Computed values

rVV10 gives a neutral La monovacancy (VLa) in LaHCl2 in R3m (28-atom cell) a theoretical width of the largest electronic gap close to E_F of 1.474 eV and a theoretical highest occupied to lowest unoccupied eigenvalue gap of 1.339 eV.
GW (G0W0@PBEsol) predicts that a neutral Al antisite on the Ga site (AlGa) in Li3AlGa2O6 in C2/m (36-atom cell) has a theoretical width of the largest electronic gap close to E_F of 7.018 eV and a theoretical highest occupied to lowest unoccupied eigenvalue gap of 7.018 eV.
DFT-r2SCAN gives ScInCrF6 in C2 a theoretical width of the largest electronic gap close to E_F of 1.946 eV and a theoretical highest occupied to lowest unoccupied eigenvalue gap of 1.946 eV.
In the lab, undoped Zn2TiO4 (cubic inverse spinel, Fd-3m) shows an optical gap of 3.56 eV (direct Tauc plot, phase assigned within multiphase powder, diffuse reflectance Tauc plot). r2SCANh predicts that Te on the Zn site (TeZn) (6-fold site) in Zn2TiO4 in P4322 (1 in 8) has a theoretical width of the largest electronic gap close to E_F of 1.000 eV, a theoretical highest occupied to lowest unoccupied eigenvalue gap of 0.839 eV, a net magnetic moment of the simulation cell (spin only) of 2 μ_B and a largest local spin magnetic moment μ_spin of 0.727 μ_B.
DFT-r2SCAN gives a neutral Se monovacancy (VSe) (site 3 of 3) in a sheet of In2Ga2Se3Te (32-atom cell) a theoretical width of the largest electronic gap close to E_F of 1.266 eV and a theoretical highest occupied to lowest unoccupied eigenvalue gap of 1.266 eV.
WC predicts that a neutral native N interstitial (N_{i}) in Ga5AlN4P2 in R3 (24-atom cell) has a theoretical width of the largest electronic gap close to E_F of 0.212 eV and a theoretical highest occupied to lowest unoccupied eigenvalue gap of 0.212 eV.
DFT-HSE06 gives K3TaSeTe3 in R3m a theoretical width of the largest electronic gap close to E_F of 2.053 eV and a theoretical highest occupied to lowest unoccupied eigenvalue gap of 2.053 eV.
DFT (LDA) gives BaY2O4 in Cmcm a theoretical width of the largest electronic gap close to E_F of 2.764 eV and a theoretical highest occupied to lowest unoccupied eigenvalue gap of 2.764 eV.
DFT-HSE06 predicts that Sb substituting for S (next to 4 Zn) in CdZn3S3Se in Amm2 (1 in 12) has a theoretical width of the largest electronic gap close to E_F of 1.470 eV and a theoretical highest occupied to lowest unoccupied eigenvalue gap of 0.000 eV.
LC-ωPBE gives a neutral Cs monovacancy (v_{Cs}) (site 1 of 2) in Cs2NaVF6 in R-3m (40-atom cell) (remark: doubtful) a theoretical width of the largest electronic gap close to E_F of 4.757 eV.
DFT-PBEsol gives Te on the Sb site (TeSb) (site 4 of 5) in Ga3Al3PSb5 in Pmm2 (1 in 10) a theoretical width of the largest electronic gap close to E_F of 0.419 eV and a theoretical highest occupied to lowest unoccupied eigenvalue gap of 0.000 eV.
r2SCAN+D3(BJ) predicts that Ruddlesden-Popper Ba2SnO4 has a theoretical width of the largest electronic gap close to E_F of 3.525 eV and a theoretical highest occupied to lowest unoccupied eigenvalue gap of 3.525 eV.
Experiment gives undoped Lu2SiO5 (C2/c) an optical gap of 6.6 eV (8 K). CAM-B3LYP predicts that Ga on the Si site (GaSi) in Lu2SiO5 in P21/c (1 in 4) (remark: doubtful) has a theoretical width of the largest electronic gap close to E_F of 5.223 eV.
DFT (LDA) predicts that YAgS2 in P3m1 has a theoretical width of the largest electronic gap close to E_F of 1.958 eV and a theoretical highest occupied to lowest unoccupied eigenvalue gap of 1.958 eV.
As measured, ZrS3 (P21/m) has an optical gap of 2.2 eV (ZrSe3 type, optical absorption). M05 gives ZrS3 in P21/m a theoretical width of the largest electronic gap close to E_F of 2.807 eV and a theoretical highest occupied to lowest unoccupied eigenvalue gap of 2.807 eV.
DD-r2SCANH gives Cd on the In site (CdIn) in Na2InRhO4 in P2/m (1 in 4) a theoretical width of the largest electronic gap close to E_F of 2.462 eV, a net magnetic moment of the simulation cell (spin only) of 1 μ_B and a largest local spin magnetic moment μ_spin of 0.153 μ_B.